First-principles data

## Al5P4As (space group I-4)
DFT-LDA results
remark: doubtful
m<sub>e</sub>*: 0.31 mₑ

## monoclinic silver indium chloride AgInCl4 (space group C2/m), -1.5% isotropic strain within the (100) plane
DFT-LDA results
calculated minimum direct energy gap: 1.672 eV

## AlB<sub>5</sub>As<sub>6</sub> (space group Amm2, No. 38)
PBE+D3(BJ) results
volume: 19 A^3/atom

## hexagonal gallium nitride, (0001) in-plane biaxial strain of +3%
Stillinger-Weber (force field) results
volume: 12 A^3/atom
observed: unstrained GaN (P63mc): volume 11.52 Å³/atom (diffraction)

## SnMgO2, sheet, +1% biaxial strain in its plane
DFT (PBE) results
m<sub>e</sub>*: 0.89 mₑ

## Ti<sub>2</sub>W<sub>2</sub>Si<sub>3</sub>Ge (space group Pmm2, No. 25), (010) in-plane biaxial strain of -1%
revPBE results
volume: 15 A^3/atom

## Zr<sub>2</sub>GeO<sub>6</sub> (space group I4/mmm, No. 139)
HSEsol results
calculated E<sub>g</sub>: 1.0 eV

## Si<sub>3</sub>CSn<sub>2</sub> (space group P3m1, No. 156), (0001) in-plane biaxial strain of +1.5%
r2SCAN meta-GGA results
strain component in the direction normal to (0001): -0.554 %